Computed values

At the rSCAN level, CuTaS3 in Pnma shows a computed direct gap E_g,dir of 0.531 eV. When CuTaS3 (Pnma) is measured, the optical gap is 1.0 eV (roughly, at an unstated temperature, by diffuse reflectance, on a powder).
According to DFT-PBEsol, CdCoPb2O4 in P4/mmm (remark: doubtful) has a V/N of 15.1 Å^3/atom.